| Crystal | Space group | System | Method | Remark | net magnetic moment μ [μB/atom] | experiment |
|---|---|---|---|---|---|---|
| Co1 O8 Sr4 W1 | Cmmm, no. 65 | - | DFT-r2SCAN | - | 0.21 | - |
| spinel ZnCr2S4 | Fd-3m, no. 227 | -1.5% [001] uniaxial strain | DFT-PBE | - | 0.86 | unstrained ZnCr2S4 (Fd-3m): saturation moment per atom = 0.8571 μB (single crystal, in a saturating field, 1.5 K, pulsed-field magnetisation) |
| CoMnP | P-62m | started as P-62m | DFT-r2SCAN | - | 1.07 | CoMnP (Pnma): saturation moment per atom = 1.01 μB (powder, magnetization) |
| calcite-type FeBO3 | R-3c | - | PBE+U | - | 0.00 | - |
| CuNiCl4 | Cmmm | - | AM05 | doubtful: it relaxed to a cell whose proportions differ from the given one's by over 8% | 0.18 | - |
| Mn2SeSO8 | Amm2 | +2% biaxial strain in the (001) plane | DFT-PBE | - | 0.83 | - |
| EuZnSi | Immm | +1.6% biaxial strain in the (100) plane | DFT-PBEsol | - | 2.33 | - |
| FeCo3S8 | R-3 | - | DFT-PBE | - | 0.21 | - |
| Co1 Fe2 La1 Si2 | P6/mmm, no. 191 | - | DFT-PBE | - | 0.25 | - |
| Co3 Fe3 Ni5 Pt1 | Pm, no. 6 | under uniaxial strain of +2.4% in the [001] direction, other dimensions fixed | DFT-PBEsol | - | 1.37 | - |
| Ho1 Os2 Sn2 | I4/mmm, no. 139 | - | r2SCAN+rVV10 | - | 0.78 | - |
| B2 FeAl | - | +1% [001] uniaxial strain | DFT-PBEsol | - | 0.35 | - |
| Co3 Fe3 Ga2 Rh2 | P4mm, no. 99 | - | DFT-PBE | - | 1.41 | - |
| tetragonal Ruddlesden–Popper La4Ni3O10 | - | +1.5% [001] uniaxial strain | DFT-PBEsol | - | 0.00 | - |
| Cr1 P1 S4 | C2/m, no. 12 | spin-polarized, FM | rev-vdW-DF2 | - | 0.50 | - |
| Ba2 Mo1 O6 Zr1 | Fm-3m, no. 225 | -2.4% [111] uniaxial strain | DFT-PBEsol | - | 0.05 | - |
| MnCoS | F-43m | - | revTPSS | - | 1.33 | - |
| Fe1 Pd3 | Pm-3m, no. 221 | with the lattice vectors of Ni3Fe | DFT-PBE | - | 0.97 | unstrained Fe1 Pd3 (Cu3Au type, Pm-3m): saturation moment per atom = 1.1 μB (atomically ordered, low temperature) |
| TiPt3SSe7 | P3m1 | - | PBE+D3(BJ) | - | 0.01 | - |
| Fe1 Pd1 | P-3m1, no. 164 | - | TPSS | - | 1.58 | Fe0.5Pd0.5 (alloy, Fm-3m): saturation moment per atom = 1.586 μB |
| B2 Mn1 | P6/mmm, no. 191 | - | DFT-PBEsol | - | 0.00 | saturation moment per atom = 0.0633 μB (AlB2 type) |
| Mn2 O3 Pt1 | P-3m1, no. 164 | with the lattice vectors of Mn2NiO3 | DFT-PBEsol | - | 1.25 | - |
| V2O2Te | I41md | - | SCAN | - | 0.66 | - |
| Cu1 Mn2 Ni1 Sb2 | R3m, no. 160 | +1.6% [0001] uniaxial strain | DFT (LDA) | - | 1.39 | - |
| Cr1 N2 W1 | P3m1, no. 156 | with the lattice vectors of WMoN2 | DFT-PBE | - | 0.48 | - |
| Cr2 F8 Li1 Na1 | Immm, no. 71 | - | DFT-PBE | - | 0.50 | - |
| Mn2 O8 Sr3 | R-3m, no. 166 | - | DFT-r2SCAN | - | 0.31 | - |
| Co1 Cu1 Fe2 | P2/m, no. 10 | +3.6% (001) biaxial strain | LAK | - | 1.93 | - |
| I1 Mn2 P1 | P-6m2, no. 187 | - | DFT-r2SCAN | not the ground state | 2.13 | - |
| rhombohedral BiFeO3 | R3c | - | revPBE | not the ground state | 0.98 | BiFeO3 (perovskite): saturation moment per atom = 0.01 μB (in a saturating field, 5 K, weak ferromagnetism of canted antiferromagnet, epitaxial film, SQUID magnetometry) |
| Li1 Mn1 O6 Si2 | C2/c, no. 15 | - | DFT-r2SCAN | - | 0.40 | - |
| LaCrNi2Tl6 | Pmmn | - | DFT-PBE | - | 0.38 | - |